DFT results

At the rigid-ion Morse (force field) level, pyrite-type SnO2 (Pa-3) shows a volume per atom of 11.1 Å³ per atom. When SnO2 (P42/mnm) is measured, the volume is 11.91 Å³/atom (diffraction).
According to r2SCAN meta-GGA, In3Ga2P2Sb3 (C2) (-0.8% biaxial strain in the (010) plane) has a volume per atom of 28.3 Å³ per atom.
At the PET-OMat-S (machine-learned potential) level, hexagonal AuLiBa2As2 (P-6m2, No. 187) (+2% biaxial strain parallel to (10-10)) shows a volume per atom of 28.8 Å³ per atom.
According to PET-OMat-S (machine-learned potential), tetragonal PdWHf2 (P4/mmm, No. 123) (under uniaxial strain of +1.5% in the [110] direction) has a volume per atom of 18.5 Å³ per atom.
According to HSE06+D3, bcc SF6 (Im-3m) (at 2 GPa) (remark: doubtful: two programs disagree under rVV10) has a volume per atom of 12.3 Å³ per atom. In experiments on SF6 (C2/m) at ambient pressure, the volume is 12.64 Å³/atom (diffraction).
According to HISS, rhombohedral HgMg6Se3Te4 (R3m, No. 160) has a volume per atom of 30.5 Å³ per atom.
At the r2SCAN meta-GGA level, tetragonal AlRhRuTi (P4mm, No. 99) shows a volume per atom of 13.9 Å³ per atom.
At the r2SCAN-L level, LiSr2NSe (P4/mmm) shows a volume per atom of 21.5 Å³ per atom.
According to DFT (PBEsol), orthorhombic TaGaO4 (Cmmm, No. 65) has a volume per atom of 10.9 Å³ per atom.
According to WC, orthorhombic CaCO3 (Imm2, No. 44) has a volume per atom of 11.7 Å³ per atom. In the lab, CaCO3 (R-3c) shows a volume of 12.27 Å³/atom (diffraction).
According to DFT (PBEsol), orthorhombic IrPdGeSi (Cmmm, No. 65) has a volume per atom of 14.5 Å³ per atom.
According to DFT (PBEsol), Na3TaS2Se2 (Fmm2) has a volume per atom of 23.9 Å³ per atom.
At the rev-vdW-DF2 level, ZnTl2SiP4 (I-42m) shows a volume per atom of 23.2 Å³ per atom.
At the EAM (force field) level, cubic CuMoTi2 (Fm-3m, No. 225) shows a volume per atom of 15.9 Å³ per atom.
According to r2SCAN meta-GGA, orthorhombic Th2SiGeSe2 (Immm, No. 71) has a volume per atom of 24.0 Å³ per atom.
According to rev-vdW-DF2, 2H-BaNiO3 (P63/mmc) (+1% biaxial strain in the (0001) plane) has a volume per atom of 13.7 Å³ per atom. Experimentally, unstrained BaNiO3 (P63/mmc) has a volume of 13.20 Å³/atom (diffraction).